Q: What does SevenNet-l3i5 (machine-learned potential) give for a neutral B vacancy in TaTiB4 (P6/mmm) (24-atom cell, from the pure elements)?
A: The defect formation enthalpy ΔH_f is 1.16 eV.

Q: What does PBEsol give for FeCo5 (P2/m, #10)?
A: The lattice parameter along the a axis is 4.261 Å, the cell parameter along the b axis is 2.466 Å, the cell length c is 6.035 Å, the crystallographic density D_x is 9.180 g/cm^3, the mean nearest-neighbour distance is 2.446 Å and the cell angle beta (conventional cell) is 90.10 degrees.

Q: What does r²SCAN give for B incorporated on the N sublattice (BN) (site 2 of 2) in TaNbN (P31m, #157) (1-in-9 replacement)?
A: The lattice parameter along the a axis is 5.326 Å, the cell length c is 4.965 Å, the mean dopant–neighbour distance over the 6 closest atoms is 2.198 Å and the relative change in mean atomic volume is 1.142 %.

Q: What does HSE06@PBE give for ordered Hf0.5Zr0.5O2(010) (P21/m, #11) (slab thickness = 5.4 Å)?
A: The E_vac − E_VBM is 6.99 eV.

Q: What does MACE-MPA-0 (machine-learned potential) give for the (11-20) surface of RhCo (P-6m2) (8.0 Å film)?
A: The surface energy γ is 2.34 J/m2.

Q: What does PBE give for Be2ZnCdSe3Te (Pmm2, #25) (remark: doubtful)?
A: The mean high-frequency relative permittivity is 7.311 and the directionally averaged long-wavelength refractive index is 2.704.

Task: estimate the PBE+D4 result for Au(111) (Fm-3m, #225) (slab thickness = 7.1 Å) (remark: doubtful).
Answer: density of states within about 0.2 eV of the Fermi energy 0.309 states/eV per atom

Q: What does PBEsol+D3(BJ) give for ordered Si0.5Ge0.5O2 (Cmmm, #65) (-2.25% (001) epitaxial strain, {001} in tetragonal indexing)?
A: The calculated largest gap near E_F is 3.361 eV and the calculated energy gap between occupied and unoccupied states is 3.361 eV.

Q: What does PET-MAD-S 1.6 (machine-learned potential) give for HfTaS2Te2 (P2/m, #10) (remark: doubtful: it includes the strain energy of another functional's geometry)?
A: The formation energy is -1.04 eV/atom.

Q: What does r2SCAN+rVV10 give for M'-YTaO4?
A: The calculated largest gap near E_F is 4.570 eV and the calculated energy gap between occupied and unoccupied states is 4.570 eV.
In the lab, it shows an optical gap of 5.1 eV (at an unstated temperature, from absorption and luminescence, on a powder).

Task: estimate the PBE result for Al2GaAs3(100) (I-4m2, #119) (slab thickness = 6.0 Å).
Answer: calculated band gap E_g 0.34 eV

Task: estimate the PBE0@PBE result for 4H-SiC(10-10) (10.7 Å thick hydrogen-passivated film).
Answer: electron affinity χ 1.74 eV